{"compound": "2H-CuGaO2", "space_group": "P63/mmc", "system": "-1.5% biaxial strain in the (0001) plane, other dimensions held", "method": "PBE", "remark": "without LO-TO splitting", "maximum zone-center phonon frequency (no LO-TO splitting) [1/cm]": 737, "observed": "unstrained CuGaO2 (rhombohedral delafossite, R-3m): highest zone-centre phonon = 729 cm⁻¹ (Raman spectroscopy)"}
{"compound": "CdHgS2", "space_group": "#156", "system": "-0.75% biaxial strain parallel to (0001)", "method": "PET-OMAD-S (machine-learned potential)", "lowest Γ-point phonon frequency excluding acoustic modes (imaginary reported as negative) [1/cm]": 28.07}
{"compound": "CsKH6SnO6", "space_group": "#146", "system": "+3% biaxial strain parallel to (0001)", "method": "PBE", "electron band mass [m_e]": 0.44}
{"compound": "WMoS2Se2", "space_group": "Cm", "system": "+3.6% uniaxial strain along [001]", "method": "PET-OMAD-S+D3(BJ) (machine-learned potential)", "E_strained − E_unstrained [meV per atom]": 13.56, "uniaxial tensile stress (negative in compression) [GPa]": 6.831}
{"compound": "TiC2O6", "space_group": "#5", "method": "SevenNet-l3i5 (machine-learned potential)", "lowest Γ-point phonon frequency excluding acoustic modes (imaginary reported as negative) [1/cm]": 82.27}
{"compound": "BiSb3Se3Te3", "system": "two-dimensional (2D) nanosheet", "method": "WC", "ionization potential [eV]": 5.2}
{"compound": "RbPb2I5", "space_group": "#140", "method": "PBEsol", "calculated min. direct gap [eV]": 1.883}
{"compound": "GeSSe", "space_group": "#164", "method": "LDA", "volume per atom [Å3/atom]": 20}